DFT results

1. Ge5Si7 [P3m1]: DFT (PBE) (remark: without LO-TO splitting) maximum zone-center phonon frequency (no LO-TO splitting) 481 1/cm
2. HfZr2MoC2N2 [Cm], +2.25% biaxial strain in the (001) plane: r2SCAN meta-GGA volume per atom 12.7 Å³/atom
3. K3Sb [P63/mmc]: PET-OMAD-S (machine-learned potential) volume per atom 41.7 Å³/atom; vs experimental value: volume = 42.02 Å³/atom (diffraction)
4. Ca2AsCl [P3m1], +3% biaxial strain in the (0001) plane: DFT (PBEsol) (remark: without LO-TO splitting) maximum zone-center phonon frequency (no LO-TO splitting) 243 1/cm
5. Cd2SSe [I212121], -1% biaxial strain in the (001) plane: Stillinger-Weber (force field) total energy per atom referenced to zero strain 1.799 meV per atom, average in-plane stress (σxx + σyy)/2 (tensile > 0) -1.103 GPa
6. SrAl2HfO6 [R32], at 4 GPa: rVV10 conduction-band effective mass 0.67 m_0
7. Mg2GeSiN4 [Pc], +1.5% uniaxial strain along [100]: PBE0 calculated Eg (direct) 5.990 eV
8. In2PAs [P-4m2], +1.6% biaxial strain in the (110) plane, other dimensions held: DFT (PBEsol) total energy per atom referenced to zero strain 4.537 meV per atom, average in-plane stress (σxx + σyy)/2 (tensile > 0) 1.936 GPa